SOGGA predicts that a neutral Cu-on-Ga antisite in CuMnGaS3 in P1 (36-atom cell) (remark: doubtful: the moment doesn't fit the electron count, so bands are partly filled on this k-mesh) has a computed largest spacing between adjacent energy levels near the Fermi level of 0.620 eV and a computed energy of the lowest unoccupied state relative to the highest occupied state of 0.000 eV. DD-RSH-CAM gives neutral Ne in an interstitial position (Ne_i) in K2SiAs2 in Ibam (30-atom host supercell) a computed largest spacing between adjacent energy levels near the Fermi level of 2.147 eV and a computed energy of the lowest unoccupied state relative to the highest occupied state of 2.147 eV. TASK gives YTa3N6 in P21/m a computed largest spacing between adjacent energy levels near the Fermi level of 1.141 eV and a computed energy of the lowest unoccupied state relative to the highest occupied state of 1.141 eV. HSE gives Ga4P2AsSb in P-4m2 a computed largest spacing between adjacent energy levels near the Fermi level of 1.249 eV and a computed energy of the lowest unoccupied state relative to the highest occupied state of 1.249 eV. HSE predicts that As at the N position (AsN) (site 2 of 2) in LiCaGaN2 in P21/c (1/16 substitution) has a computed largest spacing between adjacent energy levels near the Fermi level of 3.003 eV and a computed energy of the lowest unoccupied state relative to the highest occupied state of 3.003 eV. In the lab, Ag0.5In0.5ZnS2 (alloy) shows an optical gap of 1.95 eV (solid solution of ZnS and AgInS2). evGW0@PBEsol predicts that AgZn2InS4 in I-42m has a computed largest spacing between adjacent energy levels near the Fermi level of 1.862 eV and a computed energy of the lowest unoccupied state relative to the highest occupied state of 1.862 eV. As measured, undoped GaAs (zincblende, F-43m) has a band gap of 1.43 eV. GGA-PBEsol gives Bi substituting for As in GaAs in P42/mnm (1 in 16) a computed largest spacing between adjacent energy levels near the Fermi level of 0.255 eV and a computed energy of the lowest unoccupied state relative to the highest occupied state of 0.255 eV. r²SCANh predicts that Si at the Ge position (SiGe) in scheelite ZrGeO4 (10% Si-doped) has a computed largest spacing between adjacent energy levels near the Fermi level of 5.495 eV and a computed energy of the lowest unoccupied state relative to the highest occupied state of 5.495 eV. M08-HX predicts that Na at the K position (NaK) in K2SiP2 in Ibam (1/12 substitution) has a computed largest spacing between adjacent energy levels near the Fermi level of 3.698 eV and a computed energy of the lowest unoccupied state relative to the highest occupied state of 3.698 eV. Measurements on undoped SiO2 (amorphous, fused silica) find a band gap of 9.0 eV (298 K). r²SCANh gives Fe at the Si position (FeSi) in SiO2 in I-42d (12.5% Fe-doped) a computed largest spacing between adjacent energy levels near the Fermi level of 2.312 eV, a computed energy of the lowest unoccupied state relative to the highest occupied state of 1.871 eV, a total spin magnetic moment of the cell of 4 μ_B and a maximum site-projected spin moment of 3.187 μ_B. HSE predicts that Ba2LaTaO6 in C2/m has a computed largest spacing between adjacent energy levels near the Fermi level of 5.145 eV and a computed energy of the lowest unoccupied state relative to the highest occupied state of 5.145 eV. HSE12s gives As at the Sb position (AsSb) (site 4 of 4) in Ga2AlPSb2 in P1 (1/12 substitution) a computed largest spacing between adjacent energy levels near the Fermi level of 0.941 eV and a computed energy of the lowest unoccupied state relative to the highest occupied state of 0.941 eV. HLE17 predicts that an ultrathin sheet of Sb2Se3 has a computed largest spacing between adjacent energy levels near the Fermi level of 1.492 eV and a computed energy of the lowest unoccupied state relative to the highest occupied state of 1.492 eV. AK13 gives In4P3Sb in Pmm2 a computed largest spacing between adjacent energy levels near the Fermi level of 0.808 eV and a computed energy of the lowest unoccupied state relative to the highest occupied state of 0.808 eV. When undoped MgSiO3 (enstatite, Pbca) is measured, the band gap is 8.8 eV (300 K, normal-incidence specular reflectance). HSE predicts that Hf at the Mg position (HfMg) in MgSiO3 perovskite (1/8 substitution) (remark: doubtful: the moment doesn't fit the electron count, so bands are partly filled on this k-mesh) has a computed largest spacing between adjacent energy levels near the Fermi level of 6.179 eV, a computed energy of the lowest unoccupied state relative to the highest occupied state of 0.000 eV, a total spin magnetic moment of the cell of 1.25 μ_B and a maximum site-projected spin moment of 0.731 μ_B. When undoped Zn2GeO4 (R-3) is measured, the band gap is 4.68 eV. r²SCAN+D3(BJ) predicts that Bi at the Ge position (BiGe) in Zn2GeO4 in I41/amd (1/4 substitution) (remark: doubtful) has a computed largest spacing between adjacent energy levels near the Fermi level of 0.640 eV. HSE predicts that SrAg6F8 in R-3 has a computed largest spacing between adjacent energy levels near the Fermi level of 2.301 eV and a computed energy of the lowest unoccupied state relative to the highest occupied state of 2.301 eV. LC-ωPBE gives Sn substituting for Bi in Cs4Au2AsBi in Amm2 (1 in 4) a computed largest spacing between adjacent energy levels near the Fermi level of 5.344 eV, a computed energy of the lowest unoccupied state relative to the highest occupied state of 5.344 eV, a total spin magnetic moment of the cell of 1 μ_B and a maximum site-projected spin moment of 0.265 μ_B. HSE predicts that Ga at the Zn position (GaZn) in BeZn3Se4 in P-43m (1/12 substitution) has a computed largest spacing between adjacent energy levels near the Fermi level of 1.865 eV, a computed energy of the lowest unoccupied state relative to the highest occupied state of 0.197 eV, a total spin magnetic moment of the cell of 1 μ_B and a maximum site-projected spin moment of 0.266 μ_B. When MoO3 (Pnma) is measured, the optical gap is 3.1 eV (α, orthorhombic, powder, 298 K, approximate, UV-Vis diffuse reflectance). DD-r²SCANH predicts that alpha-MoO3 in Pnma has a computed largest spacing between adjacent energy levels near the Fermi level of 3.856 eV and a computed energy of the lowest unoccupied state relative to the highest occupied state of 3.856 eV. HISS predicts that MgAg2SnTe4 in I-4 has a computed largest spacing between adjacent energy levels near the Fermi level of 1.549 eV and a computed energy of the lowest unoccupied state relative to the highest occupied state of 1.549 eV. LDA gives Cl substituting for Br in CuAs7PS7Br in P21/c (1 in 4) a computed largest spacing between adjacent energy levels near the Fermi level of 1.547 eV and a computed energy of the lowest unoccupied state relative to the highest occupied state of 1.547 eV. DD-r²SCANH predicts that In3GaAl3P7 in Cm has a computed largest spacing between adjacent energy levels near the Fermi level of 2.024 eV and a computed energy of the lowest unoccupied state relative to the highest occupied state of 2.024 eV. Measurements on KBr (Fm-3m) find a band gap of 7.4 eV. HSE predicts that rock-salt KBr in Fm-3m has a computed largest spacing between adjacent energy levels near the Fermi level of 5.530 eV and a computed energy of the lowest unoccupied state relative to the highest occupied state of 5.530 eV.